Simulation summary

When a neutral Ba interstitial in BaPbTi2O6 (I4mm) (30-atom cell) is calculated with DFT (PBEsol) (remark: doubtful), the cell spin magnetic moment is 0.017 μB and the maximum site-projected spin moment is 0.002 μB.
We ran r2SCAN+SOC on Cl_C in triclinic Hf2CN (P-1, triclinic) (on 1 of 8 sublattice sites) (remark: doubtful: it includes the strain energy of another functional's geometry) and found that its substitution energy E_sub is 2.88 eV.
We ran DFT (PBEsol) on P_Si (next to 2 C) in tetragonal Si3C (P-4m2, tetragonal) (16.7% P-doped) and found that its DOS near EF (about ±0.4 eV) is 0.184 states/eV per atom.
We ran PET-MAD-S 1.6 (machine-learned potential) on a cubic W(111) slab (Im-3m, cubic) (d_slab = 15.6 Å) and found that its E_surf is 4.00 J/m². In experiments on W (Im-3m), the mean surface energy is 2.9 J/m² (crystal-vapor).
When a (0001) surface slab of ordered In0.25Al0.75 (with a thickness of about 8 Å) is calculated with DFT (PBEsol), the work function φ is 3.94 eV.
We ran DFT (PBEsol) on Mn substituting for Fe in FeNi2 (I4/mmm) (1 in 9) and found that its lattice constant a is 2.477 Å, its cell length c is 10.44 Å, its mean distance between the dopant and its 12 nearest neighbours is 2.482 Å and its volumetric strain based on volume per atom is 0.318 %.
We ran DFT (PBE) on monoclinic InGaAl2O6 (Cm, monoclinic) and found that its heat of formation is -2.28 eV per atom.
When the (11-20) surface of AuCuSn2 (P-3m1) (8.5 Å film) is calculated with DFT (PBEsol), the E_surf is 0.88 J/m².
We ran DFT (PBEsol) on an orthorhombic ordered WGe0.5Si1.5(010) slab (Cmmm, orthorhombic) (d_slab = 4.0 Å) and found that its E_surf is 2.37 J/m².
When tetragonal Ag2Sb2Te3Se (I4/mmm, tetragonal) is calculated with DFT (PBEsol), the heat of formation is -0.05 eV per atom.
We ran PET-OMAD-S (machine-learned potential) on CdIn2 (C2/m) (remark: doubtful: it relaxed to a cell whose proportions differ from the given one's by over 8%) and found that its bulk modulus B0 is 42 GPa.
We ran SevenNet-0+D3(BJ) (machine-learned potential) on F_O (site 1 of 6) in monoclinic Ba3Sr3P4O16 (C2/m, monoclinic) (on 1 of 16 sublattice sites) and found that its substitution energy E_sub is 2.04 eV.
When a (101) surface slab of RuNiSi4 (t_film ≈ 13 Å, surface ∥ parent {111}_cubic, outermost Si → Ge) is calculated with DFT (PBEsol), the DOS near EF (about ±0.2 eV) is 0.298 states/eV per atom.
When K_Sr in hexagonal SrBe3O4 (P-62c, hexagonal) (on 1 of 6 sublattice sites) is calculated with DFT (PBEsol) (remark: doubtful: it includes the strain energy of another functional's geometry), the substitution energy E_sub is 4.69 eV.
We ran PBE+D4 on Cu_Li in cubic AuLiGa (F-43m, cubic) (25% Cu-doped) and found that its DOS near EF (about ±0.4 eV) is 0.410 states/eV per atom.
We ran DFT (LDA) on H_i⁰ in rhombohedral MgRuN2 (R3m, rhombohedral) (28-atom cell, chemical potentials of the pure elements) (remark: doubtful: it includes the strain energy of another functional's geometry) and found that its E_f is -0.89 eV.
We ran DFT (PBEsol) on a tetragonal ordered InAs0.8Sb0.2(100) slab (I-4m2, tetragonal) (d_slab = 4.4 Å) and found that its EA is 3.74 eV.
When LiNiO2 (I41/amd) is calculated with DFT (PBEsol), the DOS near EF (about ±0.2 eV) is 0.326 states/eV per atom.
When an orthorhombic TiTaSi4(110) slab (F222, orthorhombic) (d_slab = 4.1 Å) is calculated with DFT (PBE) (remark: doubtful: it includes the strain energy of another functional's geometry), the E_surf is 2.01 J/m².
When NaCl-type CaTe is calculated with DFT (PBEsol), the bulk modulus B0 is 41 GPa. In the lab, CaTe (Fm-3m) shows a bulk modulus of 42 GPa (powder).
When trigonal ordered AlP0.5As0.5 (P3m1, trigonal) is calculated with AM05, the theoretical maximum gap around the Fermi energy is 1.695 eV and the theoretical gap between the highest occupied and lowest unoccupied levels is 1.695 eV.
When a hexagonal MoRu(11-20) slab (P-6m2, hexagonal) (d_slab = 12.3 Å) is calculated with revPBE (remark: doubtful: it includes the strain energy of another functional's geometry), the E_surf is 2.43 J/m².
We ran GW (G0W0 from PBE) on AlInN2 (P3m1) and found that its theoretical E_gap is 1.68 eV. Experiment gives Al0.5In0.5N (alloy, wurtzite, P63mc) an optical gap of 2.56 eV (film, sputtered on sapphire, degenerate n-type 10^20-10^21 cm-3, Burstein-Moss shifted).
When a wurtzite InP(10-10) slab (d_slab = 3.6 Å) is calculated with HSE06@PBE, the ionization potential (IP) is 5.66 eV. In experiments on InP (F-43m), the ionisation energy is 5.7 eV (photoemission threshold).